CSiO4 (No. 187) by HSE -> theoretical lowest direct bandgap 7.415 eV
LaSb5O12 (No. 166) by GGA-PBEsol (remark: doubtful) -> hole conductivity effective mass (directional harmonic mean) 1.640 m0
rhombohedral bismuth (No. 166) by SevenNet-l3i5 (machine-learned potential) -> atomic volume 36.9 Å3/atom; vs observed: volume = 34.99 Å³/atom (4 K, diffraction)
InBN2 (No. 31) by DFT-LDA -> m_e* 0.36 m0
clinoenstatite (magnesium metasilicate) (No. 14) by GGA-PBE -> a-axis length 9.471 Å, length of lattice vector b 8.946 Å, c 5.238 Å, theoretical density 3.083 g/cm3, mean nearest-neighbour distance 1.709 Å, cell angle beta (conventional cell) 102.9 degrees; vs observed: a = 9.604, b = 8.81, c = 5.175 Å (293 K, powder X-ray diffraction, on the paper's own axes), density = 3.2 g/cm³ (clinoenstatite)
WMoAl10 (No. 149) by EAM (force field) -> atomic volume 17.0 Å3/atom
nitratine (sodium nitrate) (No. 167), +0.5% [11-20] uniaxial strain by GGA-PBE -> strain energy per atom 0.043 meV/atom, axial stress under uniaxial loading (tensile positive) 0.209 GPa
Pb3SiGe4 (P3m1), +1.5% uniaxial strain along [1-100], other dimensions held by MACE-MPA-0 (machine-learned potential) -> strain energy per atom 1.362 meV/atom, axial stress under uniaxial loading (tensile positive) 0.967 GPa
Sr4As3 (No. 220) by PET-OMat-S (machine-learned potential) -> E_form -1.08 eV/atom
α-quartz silica, +1.5% [1-100] uniaxial strain by GGA-PBEsol -> strain energy per atom 0.363 meV/atom, axial stress under uniaxial loading (tensile positive) 0.982 GPa
MgYGaSnN4 (No. 6) by GGA-PBE -> m_e* 0.18 m0
Li2Zn (R3m), on the lattice of Li2Ag by GGA-PBE -> mean nearest-neighbour distance 2.785 Å, Zn-site bond length averaged over the 12 nearest neighbours 2.876 Å
CaCl2 (P42/mnm) by MACE-MPA-0 (machine-learned potential) -> atomic volume 29.3 Å3/atom; vs observed: CaCl2 (Pnnm): volume = 28.09 Å³/atom (diffraction)
TiPtCuAl3 (Amm2), at 6 GPa by EAM (force field) (remark: doubtful: it relaxed to a cell whose proportions differ from the given one's by over 8%) -> atomic volume 14.7 Å3/atom
GeBi2Te4, sheet by r²SCAN -> EA 4.05 eV
BaCaTi2O6 (No. 123) by r²SCAN -> theoretical E_gap 2.25 eV
double perovskite Cs2CuBiCl6, under an applied pressure of 4 GPa by PBE+D3 (remark: without LO-TO splitting) -> highest optical phonon frequency at Γ 305 cm^-1
PbLaAl2O6 (No. 155) by PET-OMat-S (machine-learned potential) -> atomic volume 11.2 Å3/atom
CSi2N4 (No. 11) by GFN1-xTB (tight binding) -> theoretical E_gap 3.64 eV
Pt3Cd3Ga2 (No. 6) by SCAN (remark: doubtful: it includes the strain energy of another functional's geometry) -> E_form -0.31 eV/atom
Hf3ZrO8 (No. 25), -1.6% (100) biaxial strain by PET-MAD-S 1.6 (machine-learned potential) -> strain energy per atom 5.696 meV/atom, half-trace of the in-plane stress tensor (compression negative) -5.324 GPa
In2B4N3P3 (No. 8), lattice parameters set to Ga2B4N3P3 values by PBE+D4 -> electronic DOS in a window of about ±0.4 eV centered on the Fermi energy 0.121 states/eV per atom
NiSi3P4 (No. 121), under an applied pressure of 6 GPa by MACE-MPA-0 (machine-learned potential) (remark: without LO-TO splitting) -> highest optical phonon frequency at Γ 448 cm^-1
indium antimonide-I by GGA-PBEsol -> relative total energy (P4/mmm phase taken as zero) -150.0 meV/atom
Ge2VSbTe5 (P3m1), +0.5% uniaxial strain along [11-20] by rev-vdW-DF2 -> a-axis length 4.161 Å, c 16.64 Å, theoretical density 6.342 g/cm3, mean nearest-neighbour distance 2.873 Å, minimum distance from Ge to its nearest neighbors 2.882 Å, d_max from Ge to its first coordination shell 3.096 Å
LaScAl2O6 (No. 225) by GGA-PBEsol (remark: without LO-TO splitting) -> highest optical phonon frequency at Γ 845 cm^-1
SnSSe (P-6m2) by PBE+D3(BJ) -> atomic volume 22.9 Å3/atom
15R-silicon carbide (No. 160), -1.2% (0001) biaxial strain by GGA-PBEsol -> hole conductivity effective mass (directional harmonic mean) 0.723 m0, strain energy per atom 5.763 meV/atom, half-trace of the in-plane stress tensor (compression negative) -7.525 GPa; vs observed: unstrained SiC (phase not stated): hole mass = 1 m_e (mean value)
lithium metaarsenate (LiAsO3) (No. 167), +0.5% (0001) biaxial strain by GGA-PBEsol -> m_e* 0.41 m0
NiClI (No. 160) by r²SCAN (remark: doubtful: it includes the strain energy of another functional's geometry) -> E_form -0.70 eV/atom
rock-salt ZrN (Fm-3m), +2% biaxial strain in the (001) plane by r²SCAN -> electronic DOS in a window of about ±0.2 eV centered on the Fermi energy 0.336 states/eV per atom, average band velocity magnitude at E_F 10.01 10⁵ m/s, strain energy per atom 17.44 meV/atom, half-trace of the in-plane stress tensor (compression negative) 11.03 GPa
MoGeSi (No. 65), [001] axis strained by +2.4%, remaining dimensions unchanged by optB88-vdW -> electronic DOS in a window of about ±0.2 eV centered on the Fermi energy 0.146 states/eV per atom